First-principles data

crystal  symmetry  system  method  remark  result  experiment
Ba2Hf3Nb4O18  P21/c, #14  -  r²SCAN  -  total magnetic moment per atom 0.00 Bohr magnetons per atom  -
marshite (CuI)  -  (100)-oriented surface  HSE06, as a correction to r2SCAN+rVV10  about 0.4 eV less on a face of like energy  ionisation potential at the HSE06 level 5.97 eV; E_vac − E_CBM (HSE06, most stable face) 3.25 eV  CuI (F-43m): ionisation energy = 5.2 eV, electron affinity = 2.1 eV
(01-15) Ba2Sr(AsO4)2 surface  R-3m, #166  -  r²SCAN  -  surface energy 0.64 J/m^2  -
Cu4Se5S  Pmmn  neutral Cu vacancy, Cu-rich  r²SCAN  -  E_form 0.87 eV  -
Ca35ZrN12Te18  P1  (010) surface  r2SCAN+rVV10  -  surface energy 0.87 J/m^2  -
YCl  R-3m, #166  -  r2SCAN+rVV10  the magnetic order is undecided  maximum local magnetic moment 0.27 μ_B; saturation magnetization 0.18 T; magnitude of the spin polarization at the Fermi level 80 %; E(lowest non-FM order) − E(FM) 1 meV per magnetic atom  -
Te3SeO8  P-1, #2  -  r2SCAN+rVV10  -  volumetric mass density 5.60 g/cm3; energy relative to competing phases -5 meV/atom; cohesive energy per atom 3.77 eV per atom  -
CaNi4O8  R-3m  (01-15) surface  r²SCAN  may be polar  surface energy 0.95 J/m^2  -
InSeS  P21/c, #14  -  rev-vdW-DF2  -  theoretical band gap 0.69 eV  -
(110) Ni5Si2 surface  Cccm, #66  -  r²SCAN  on (110), O next to Si, H to Ni  DFT-r2SCAN reaction barrier for H2O dissociation starting from the free molecule and clean surface 0.46 eV; r2SCAN activation energy for dissociation of adsorbed H2O 1.13 eV; ETS for H2O dissociation in r2SCAN 0.456 eV  -
Ba2Y2O5  C2/m, #12  -  HSE  -  theoretical smallest direct gap 4.52 eV  -
MgTa2N4  Cmcm, #63  -  r2SCAN+rVV10  -  total magnetic moment per atom 0.00 Bohr magnetons per atom  -
Bi11In20MoSe48  P1, #1  -  r2SCAN+rVV10  the magnetic order is undecided  maximum local magnetic moment 2.08 μ_B; saturation magnetization 0.02 T; E(lowest non-FM order) − E(FM) -1 meV per magnetic atom  -
Sc3In2Ga  P4/mmm, #123  -  r²SCAN  -  equilibrium crystal shape (ECS) elongation 1.18; ECS flatness 1; area-weighted mean surface energy from the Wulff construction 1.135 J/m^2; energy of formation of a 5 nm nanocrystal -0.384 eV per atom; particle sphericity from the Wulff construction 0.91  -
InGa7As8  F-43m, #216  -  HSE  -  total magnetic moment per atom 0.00 Bohr magnetons per atom  -
AgAlCr4Te8  F-43m  -  r²SCAN  -  volumetric mass density 5.94 g/cm3; energy relative to competing phases -2 meV/atom; cohesive energy per atom 3.21 eV per atom  -
smirnite (Bi2O2(TeO3))  -  -  HSE  -  atomic volume 17.0 Å³/atom  volume = 16.48 Å³/atom (diffraction)
Mg3BN3  P63cm, #185  -  r²SCAN  -  volumetric mass density 2.41 g/cm3; cohesive energy per atom 4.71 eV per atom  Mg3BN3 (hexagonal, Mg3BN3(I), low-pressure phase, P63/mmc): density = 2.39 g/cm³
CaMg(AsO4)F  C2/c, #15  -  a hybrid's calculation of manganese's light (HSE06 ΔSCF on r2SCAN+U's structure, scaled to measurement)  -  photon energy of Mn(II) emission 1.844 eV  -
Ba2YTaO6  I4/m  -  HSE  -  E_form -3.29 eV per atom  -
(012) Ni4Ge3Si surface  P21/m, #11  -  the study of adsorption in HSE06 (starting from r2SCAN's structures)  -  E_ads(H) from HSE06 -0.57 eV; E_ads of CH3 (HSE06) -0.23 eV; ΔE_ads(H) − ΔE_ads(CH3) (HSE06) -0.34 eV  -
RbTbS2  R-3m, #166  -  the study of doping limits (r2SCAN+rVV10, against HSE06's band edges)  -  E_CBM − E_pin for n-type doping -0.90 eV; p-type doping limit above the VBM -0.04 eV; higher of the two doping limits, each measured into the gap from its band edge -0.04 eV  -
Ca2CdO3  Cmcm  -  HSE  -  total magnetic moment per atom 0.00 Bohr magnetons per atom  -
P4Te3Se3  Cm, #8  -  r2SCAN+rVV10  -  theoretical band gap 0.42 eV  -